## ordered Hg₀.₅Cd₀.₅Se (P3m1, No. 156), at 3 GPa
MACE-MPA-0 (machine-learned potential) results
remark: without LO-TO splitting
highest Γ-point phonon frequency: 177 cm-1

## ordered W₀.₅Mo₀.₅S₂, two-dimensional structure
PBEsol results
formation enthalpy: -0.94 eV per atom

## GaAlBN3 (P3m1)
GW (G₀W₀@PBEsol) results
theoretical lowest direct bandgap: 4.575 eV

## ordered Hf₀.₅Ti₀.₅O₂ (P2₁2₁2, No. 18)
r2SCAN results
unit cell dimension a: 4.699 Å
b lattice parameter: 5.081 Å
c-axis length: 5.624 Å
mass density: 7.181 g/cc
average distance from each atom to its closest neighbor: 1.956 Å
experiment: Hf0.5Ti0.5O2 (Pbcn): density 7.21 g/cm³

## B2 MgSc (Pm-3m, No. 221), -1% uniaxial strain along [110]
PET-MAD-S 1.6 (machine-learned potential) results
remark: without LO-TO splitting
highest Γ-point phonon frequency: 279 cm-1

## hcp Pd
MEAM (force field) results
bulk modulus K: 195 GPa
experiment: Pd (Fm-3m): bulk modulus 180.8 GPa (300 K)

## FeZrO₃ (iron zirconium oxide) (R3c, No. 161)
PBE+U results
maximum local spin moment: 3.736 μB

## β-MoGe₂, +0.5% biaxial strain in the (001) plane
PBE results
atomic volume: 15.8 Å3/atom
experiment: unstrained MoGe2 (Pnma): volume 15.65 Å³/atom (diffraction)

## KYBiTaO₆ (P4mm, No. 99)
PET-OMat-S (machine-learned potential) results
remark: without LO-TO splitting
highest Γ-point phonon frequency: 756 cm-1

## Ga₃P₂Bi (I-4m2, No. 119)
LDA results
formation enthalpy: -0.15 eV per atom

## NiWO4 (P2/c), -1.2% uniaxial strain along [001]
mBJ results
maximum local spin moment: 1.797 μB
experiment: NiWO4 (P2/c): ordered moment 2.25 μB (for Ni, by neutron diffraction, on a single crystal)

## ScTe (scandium telluride) (F-43m, No. 216)
PET-OMAD-S (machine-learned potential) results
energy relative to the NiAs-type phase: 495.5 meV/atom